Simulation summary

Formula	Space group	Case	Theory	Remark	Result	expt.
CdMnCl4	-	sheet, +2.4% biaxial strain in its plane	r²SCAN	-	electron affinity 3.87 eV	-
B4NPAs2	Pmm2, no. 25	-	PBEsol+D3	-	calculated band gap 0.00 eV	-
h-BN	P6_3/mmc, no. 194	+2% (0001) biaxial strain	PBE	-	effective mass of electrons 0.51 m0	-
SnSe	-	freestanding sheet	RPBE	-	calculated band gap 1.02 eV	-
CoBr2	-	freestanding sheet	LDA	doubtful	work function 4.90 eV	-
Pb7Bi4Se13	C2/m, no. 12	+1% [100] uniaxial strain, lateral dimensions fixed	PBEsol	-	calculated band gap 0.43 eV	unstrained Pb7Bi4Se13 (C2/m): optical gap = 0.23 eV (at an unstated temperature, by diffuse reflectance)
K2Zn6O7	P4_2/mnm, no. 136	-0.75% (100) biaxial strain	r²SCAN	doubtful	harmonic average of the effective mass of holes over crystal directions 1.413 m0	-
LiCuBr2	P-4m2, no. 115	-1.5% (001) biaxial strain	PBE+D3	doubtful: it relaxed to a cell whose proportions differ from the given one's by over 8%	strain energy 0.342 meV atom⁻¹; average in-plane stress (tensile positive) -0.170 GPa	-
ordered FeGe0.5Si0.5	P-6m2, no. 187	-	MACE-MPA-0 (machine-learned potential)	-	G_VRH 90.42 GPa; VRH Young's modulus 227.2 GPa; elastic stiffness coefficient c11 289.9 GPa; elastic stiffness coefficient c12 112.7 GPa; elastic stiffness coefficient c13 76.04 GPa; elastic stiffness coefficient c33 291.4 GPa	-
GaB5N3P3	Amm2, no. 38	-	PBE+D3(BJ)	-	harmonic average of the effective mass of holes over crystal directions 0.178 m0	-
Mg3CuO4	Cm, no. 8	-	MACE-MPA-0 (machine-learned potential)	without LO-TO splitting	ω_max(Γ) 556 1/cm	-
ordered Sn0.125Si0.875	P-43m, no. 215	uniaxially strained by +1% along [110]	r²SCAN	-	softest optical mode frequency at q = 0 (negative if unstable) 107.0 1/cm	-